First-principles data

compound  symmetry  case  experimental value  method  remark  result
Rb₂KPdF₆  I4/m, No. 87  -  -  r²SCAN  -  formation energy from the elements -2.43 eV/atom
Ni₄Au  R-3m, No. 166  external pressure of 6 GPa  -  HSE  doubtful: the cell isn't fully relaxed  net magnetic moment μ 0.73 μ_B/atom
PbTe  P6₃/mmc, No. 194  -  PbTe (Fm-3m): volume 33.90 Å³/atom (diffraction)  GGA-PBEsol  -  volume per atom 33.9 A^3/atom
Bi₂Te₃  R-3c, No. 167  -  Bi2Te3 (tetradymite, R-3m): density 7.73 g/cm³  r²SCAN  -  calculated density 6.914 g/cm^3; nearest-neighbor distance averaged over all atoms 3.138 angstrom; lattice parameter a 7.915 angstrom; c lattice constant 21.27 angstrom; mean Te-site bond distance (CN = 4) 3.147 angstrom
Pb2GeSn  P3m1  -2.4% biaxial strain in the (0001) plane, other dimensions held  -  HSE03  -  DOS within ~0.2 eV of E_F 0.120 states/eV per atom; strain energy per atom 12.05 meV per atom; average in-plane normal stress (+ tensile, − compressive) -2.431 GPa
δ-AuSn  P6₃/mmc, No. 194  +1% uniaxial strain parallel to [0001]  -  BLYP  -  softest optical mode frequency at q = 0 (negative if unstable) 35.47 cm⁻¹
Ta₂HfSiC₄  P3m1, No. 156  -  -  MACE-MPA-0 (machine-learned potential)  without LO-TO splitting  maximum zone-center phonon frequency (no LO-TO splitting) 688 cm⁻¹
CaGeSe₂  R-3m, No. 166  -  -  r²SCAN  -  volume per atom 24.6 A^3/atom
LiAg₂SbS₄  I-4, No. 82  -0.5% uniaxial strain parallel to [110]  -  HSE  -  theoretical E_g^dir 1.984 eV; strain energy per atom 0.089 meV per atom; uniaxial stress (tension positive) -0.233 GPa
Ti₂IrSi₂  P4/mbm, No. 127  -  -  GGA-PBEsol  -  formation energy from the elements -0.97 eV/atom
Na2MgSiSe4  I-42m  -  -  r²SCAN  -  theoretical E_gap 2.83 eV
V₂CSe₂  R-3m, No. 166  -  -  r²SCAN+D3(BJ)  -  DOS within ~0.2 eV of E_F 0.273 states/eV per atom
InBAl₃N₅  R3m, No. 160  -  -  GGA-PBEsol  -  conduction-band effective mass 0.33 m_e
vacancy-ordered double perovskite Rb₂SnCl₆  -  -  formation enthalpy -1529 kJ/mol (single crystal, 298 K)  MS-B86bl  -  formation energy from the elements -1.47 eV/atom
Rh₂Cu₃  R-3m, No. 166  -  -  LDA  -  DOS within ~0.2 eV of E_F 1.567 states/eV per atom; maximum local spin moment 0.002 μ_B
PtPbBiO₆  P312, No. 149  -  -  MACE-MPA-0 (machine-learned potential)  without LO-TO splitting  maximum zone-center phonon frequency (no LO-TO splitting) 496 cm⁻¹